DFT results

When a neutral Ta vacancy in MgTa2O6 in Pmn21 (36-atom cell) is calculated with DFT-r2SCAN, the net spin moment of the cell is 5 μB and the largest spin moment on one atom is 0.907 μB.
We ran WC on the neutral Hf vacancy in HfMoC in P3m1 (27-atom cell, from the pure elements) (remark: doubtful: it includes the strain energy of another functional's geometry) and found that its formation energy is 5.1 eV.
When a (010) slab of ordered In0.5Ga0.5N in Pmc21 (17.5 Å film) is calculated with HSE06@PBE, the electron affinity is 4.4 eV.
We ran PW91 on a Ta dopant on a Zr site (site 1 of 2) in a sheet of ordered ZrNCl0.5Br0.5 (1 in 8) (remark: doubtful) and found that its work function is 4.7 eV.
When B1 zirconium carbide is calculated with DFT-PBEsol, the volume is 13 Å³ per atom. Measurements on ZrC (Fm-3m) find a volume of 12.98 Å³/atom (298 K, diffraction).
When WMoS2Te2 in P-6m2 is calculated with rev-vdW-DF2, the bulk modulus is 51 GPa.
When Cs7K5In2As6 in Pm is calculated with PET-OMat-S (machine-learned potential), the shear modulus (Hill average) is 4.55 GPa, the Young's modulus (Hill average) is 11.74 GPa, the highest zone-centre vibration of the computed cell is 192.8 cm⁻¹, the Poisson's ratio (Hill average) is 0.289, the longitudinal speed of sound in a polycrystal is 2.079 km/s and the transverse speed of sound in a polycrystal is 1.132 km/s.
We ran PBE+rVV10L on a freestanding sheet of ordered Sn0.5Ge0.5Te (remark: doubtful) and found that its ionization energy is 4.5 eV.